First-principles data

According to HSE06, Zn₄S₃Se (space group I4/mmm) (remark: doubtful) has a theoretical smallest direct gap of 1.002 eV.
According to HSE06, Mg₅CdZn₂O₈ (space group P4/mmm) (at 10 GPa) has a theoretical smallest direct gap of 4.670 eV.
According to r2SCAN, KGeAs (space group R3m) has a theoretical smallest direct gap of 0.770 eV.
At the PBEsol level, Sr₆S₅Se (space group C2/m) shows a theoretical smallest direct gap of 2.681 eV.
According to optB86b-vdW, Sr₂In₂O₂Te₃ (space group C2/m) has a theoretical smallest direct gap of 0.791 eV.
At the HSE06 level, ScAlN₂ (space group R3m) ((112̄0) plane strained biaxially by -2%) shows a theoretical smallest direct gap of 4.333 eV.
According to HSE06+D3(BJ), β-GaS (+2.25% [0001] uniaxial strain) has a theoretical smallest direct gap of 2.927 eV. Measurements on unstrained GaS (P63/mmc) find a smallest direct gap of 2.79 eV (powder, diffuse reflectance).
According to DSH, Ca₄AsP₁₁ (space group P1) ((100) plane strained biaxially by +1%) has a theoretical smallest direct gap of 2.094 eV.